AuCoGeMn [F-43m], keeping the MnRhCoGe lattice / r²SCAN+SOC / total magnetic moment per atom 1.4 Bohr magnetons per atom
Ba2PdPtSi4 [Amm2] / MS-B86bl / N(E) within ~0.2 eV of E_F 0.322 states/eV per atom
C12O12Ru4S4 [I-43m] / GLLB-SC / calculated direct gap E_g,dir 4.081 eV
C10H10FeN4O10 [P-1] / LDA+U / m_e* 3.32 m_e
MoRh5 [Cmmm] / SevenNet-l3i5 (machine-learned potential) / lowest ω_opt(Γ) (< 0 if imaginary) 85.74 cm^-1
LaO12Sc2Y5 [P1] / r2SCAN / distance from Y to its farthest first-shell neighbor 2.371 angstrom
C12H36Cl12O6S6Tc3 [P-1], under 3 GPa / HSE06 (remark: doubtful) / m_e* 4.54 m_e
monoclinic barium bismuthate [C2/m], under 3 GPa / HISS / mean atomic volume 16 Å³/atom [expt.: BaBiO3 (C2/m) at ambient pressure: volume = 16.51 Å³/atom (diffraction)]
Na2NbO4Tl [I-42m] / PBEsol / directionally averaged hole effective mass (harmonic mean) 1.957 m_e
Al3BN6Sc2 [R3], ε_biax = +2% in the (0001) plane / HSE06 / calculated bandgap 4.2 eV
Si2Sn [Pmna] / r2SCAN / N(E) within ~0.4 eV of E_F 0.099 states/eV per atom
Mg2Ni2Si3 [C2/m], -1% uniaxial deformation along [100] / PET-OMAD-S (machine-learned potential) / strain energy 0.752 meV/atom / uniaxial stress σ (positive in tension) -1.751 GPa
CuFeNb3 [Fmmm], keeping the Zr3FeCu lattice / PBEsol / N(E) within ~0.2 eV of E_F 1.260 states/eV per atom
NaCa4Ta3O12 [Im-3m] / PBEsol / m_e* 0.68 m_e
MnO8Sc2Te [Cmmm], non-spin-polarized / r²SCAN+rVV10 / mean atomic volume 11 Å³/atom
GeSe2 (germanium diselenide) [I-42d], ε_biax = -1.5% in the (110) plane / HSE06 / relative change in the (110) interplanar spacing 1.485 %